DFT results

compound	space group	system	observed	functional	remark	result
calcium iodide	P-3m1	r2SCAN+rVV10 optimized structure	band gap = 6.0 eV	G0W0 from r2SCAN	-	computed VBM–CBM gap 6.20 eV
cubic thallium manganese chloride	-	-	-	r2SCAN	in its own antiferromagnetic order	net magnetization 0.00 μB per atom
EuZnGeS4	Fddd	-	-	r2SCAN0	-	spin moment per Eu atom 6.95 μ_B
gamma'-molybdenum monocarbide	-	-	-	r2SCAN	-	elastic constant C33 500 GPa; elastic constant C44 150 GPa; elastic constant C66 185 GPa
zinc potassium cyanide	Fd-3m	-	-	PBE0	-	computed direct gap E_g^dir 8.72 eV
rock-salt SrSe	Fm-3m	-	a = 6.24 Å (NaCl type)	BLYP	-	a-axis lattice constant 6.392 Å
Ag	Fm-3m	-	volume = 16.87 Å³/atom (diffraction)	MS2	-	average volume per atom 16.7 Å³ per atom
chromium(II) orthosilicate	Fddd	-	volume = 10.89 Å³/atom (diffraction)	BEEF-vdW	-	average volume per atom 11.4 Å³ per atom
chalcopyrite copper indium diselenide	I-42d	-	shear modulus = 21.81 GPa (polycrystal, 295 K, from pulse-echo speeds of sound), Young's modulus = 68.8 GPa (chalcopyrite, ultrasound), Poisson's ratio = 0.35 (polycrystal, 295 K, from pulse-echo speeds of sound)	B3LYP	-	effective isotropic shear modulus μ 23.4 GPa; isotropic modulus of elasticity E 60.5 GPa; isotropic Poisson's ratio 0.296; elastic constant C11 67.7 GPa; elastic constant C12 39.2 GPa; elastic constant C13 40.1 GPa
cobalt monophosphide	Pnma	-	-	PBE	-	effective isotropic shear modulus μ 110 GPa; isotropic modulus of elasticity E 278 GPa; isotropic Poisson's ratio 0.264; elastic constant C11 352 GPa; elastic constant C12 137 GPa; elastic constant C13 118 GPa
CrNaO6Si2	C2/c	-	-	SCAN	-	enthalpy of formation -2.82 eV/atom
MgO5Te2	Pbcn	-	-	r2SCANh	-	computed VBM–CBM gap 3.38 eV